[PBE] BN (F-43m), +1% biaxial strain in the (111) plane, other dimensions held: theoretical lowest direct bandgap = 8.536 eV; vs observed: BN (hexagonal (layered), P63/mmc): smallest direct gap = 6.42 eV (film, 300 K, photocurrent excitation spectroscopy)
[LDA] Ruddlesden-Popper TiSr2O4 (I4/mmm, No. 139), ε_[001] = -1.5%, uniaxial: theoretical lowest direct bandgap = 2.071 eV
[GW (G0W0 from PBEsol)] cubic ZnS, under 5 GPa pressure: theoretical lowest direct bandgap = 3.626 eV; vs observed: ZnS (sphalerite, F-43m) at ambient pressure: band gap = 3.6 eV
[GW (G0W0 from PBE)] AlSb: theoretical lowest direct bandgap = 2.345 eV; vs observed: smallest direct gap = 2.3 eV (zincblende, 295 K, critical point E0, electroreflectance)
[LDA] rhombohedral GaInN2 (R3m, No. 160), ε_[0001] = +1.2%, uniaxial: theoretical lowest direct bandgap = 0.199 eV; vs observed: In0.5Ga0.5N (alloy, wurtzite, P63mc): band gap = 1.75 eV (film, 295 K, optical absorption)
[HSE06] tetragonal PtS: theoretical lowest direct bandgap = 1.803 eV; vs observed: band gap = 0.64 eV (tetragonal, B17, polycrystal, thermal gap, p-type)
[GW (G0W0 from PBE)] GaAlN2 (P3m1), +3% biaxial strain in the (0001) plane: theoretical lowest direct bandgap = 3.817 eV
[HSE06@PBE] rhombohedral AlBNP (R3m, No. 160): theoretical lowest direct bandgap = 2.513 eV